Calculated properties

Formula, Symmetry, Case, Method, Remark, Result, expt.
tetragonal iron, No. 139, biaxially strained by -1.2% in the (110) plane, PET-OMat-S (machine-learned potential), doubtful, V/N 10 Å^3/atom, "unstrained Fe (Im-3m): volume 11.70 Å³/atom (8 K, diffraction)"
trigonal ScYO₃, No. 156, -, PBEsol, -, E_f -3.6 eV atom⁻¹, -